Computed values

At the revPBE level, MnCoB (Fmmm) (remark: doubtful: it includes the strain energy of another functional's geometry) shows a ΔEf of -0.3 eV atom⁻¹. According to DFT-PBE, a freestanding sheet of NbVSe4 has a net magnetization of 0.3 Bohr magnetons per atom. According to DFT-PBEsol, cubic lead(II) fluoride ((001) in-plane biaxial strain of +2.4%, no out-of-plane cell relaxation) has an electron effective mass m* of 0.70 m0. According to r2SCAN0, Ta2O5 (Cmmm) (+1.5% biaxial strain in the (001) plane) has a calculated smallest direct gap of 5.231 eV. In the lab, unstrained Ta2O5 (Amm2) shows a band gap of 4.0 eV (powder, diffuse reflectance). At the DFT-PBEsol level, Heusler Co2MnGa (Fm-3m) (+4.5% uniaxial strain along [110]) shows a mean atomic volume of 11 Å^3/atom. According to HSE06@PBE, Sn2MgCaSrBaO8 (P3m1) has a calculated smallest direct gap of 3.667 eV. According to DFT (LDA), Fe2Sr3O6 (I4/mmm) has a mean atomic volume of 13 Å^3/atom. According to SevenNet-l3i5 (machine-learned potential), Zn5Hg2S6Te (R3m) (-1% (0001) biaxial strain) has a strain energy of 1.433 meV atom⁻¹ and an average in-plane normal stress (+ tensile, − compressive) of -0.993 GPa. At the DFT-PBEsol level, Sn2SSe (P4/mmm) shows a Hill shear modulus of 31.92 GPa, a Young's modulus (Voigt–Reuss–Hill average) of 81.07 GPa, a C11 of 98.15 GPa, a C12 of 62.66 GPa, a C13 of 14.15 GPa and a C33 of 150.7 GPa. According to MACE-MPA-0+D3(BJ) (machine-learned potential), SnZnPSb (I2_12_12_1) has a ΔEf of 0.0 eV atom⁻¹. At the DFT-PBEsol level, Al2InScO6 (P-3m1) shows an a-axis length of 3.240 Å, a cell parameter along the c axis of 11.70 Å, a crystal density of 4.836 g cm⁻³, an avg. NN distance rNN of 1.925 Å, a shortest center-to-vertex distance in the Al coordination polyhedron of 1.860 Å and a maximum distance from Al to its first-shell neighbors of 1.888 Å. According to PET-OMAD-S (machine-learned potential), Al3In3N5P (P3m1) has a lowest zone-centre optic mode frequency (negative when imaginary) of 32.55 cm^-1. According to DFT-r2SCAN, HgBe3O4 (I-42m) (remark: doubtful) has a hole conductivity effective mass (directional harmonic mean) of 1.971 m0. At the vdW-DF-C09 level, CoAgSi2 (Pmn21) (remark: doubtful: it relaxed to a cell whose proportions differ from the given one's by over 8%) shows a DOS near EF (about ±0.2 eV) of 0.417 states/eV per atom. According to DFT-PBEsol, InAg (P3m1) (+0.8% (0001) biaxial strain) (remark: doubtful: the k-mesh, or the interpolation on it, may be too coarse) has a DOS near EF (about ±0.2 eV) of 0.335 states/eV per atom. According to DFT (LDA), Al8Co3Ir5 (Amm2) (+1% (100) biaxial strain) has a maximum distance from Co to its first-shell neighbors of 2.976 Å and a relative change in the (100) interplanar spacing of -0.883 %. According to DFT-PBE, LiPtCd2 (Fm-3m) (on the lattice of LiPtGa2) has a calculated bandgap of 0.0 eV. According to TPSS, Ga3As2N5 (I-4m2) has a DOS near EF (about ±0.2 eV) of 0.322 states/eV per atom. According to MEAM (force field), 2H-aluminum nitride (-1.6% (0001) biaxial strain) (remark: without LO-TO splitting) has an ω_max(Γ) of 835 cm^-1. In the lab, AlN (F-43m) shows a highest zone-centre phonon of 646 cm⁻¹ (film, infrared spectroscopic ellipsometry). According to DFT-PBEsol, GaTiSb (Fdd2) (+0.8% (010) biaxial strain) has a maximum distance from Ti to its first-shell neighbors of 3.470 Å and a relative change in the (010) interplanar spacing of -0.361 %. According to HSE06@PBE, a freestanding sheet of Ga6TeSe2S3 (uniaxially strained by +0.8% along a shortest lattice vector) has a calculated smallest direct gap of 2.665 eV. According to DFT (LDA), CuPt4Ta2Ti3 (P4mm) has a DOS near EF (about ±0.2 eV) of 0.943 states/eV per atom. At the DFT-r2SCAN level, KLaHfZrO6 (F-43m) shows a calculated bandgap of 3.2 eV. According to DFT-PBE, HfTiSi (P6_3/mmc) has a calculated bandgap of 0.0 eV.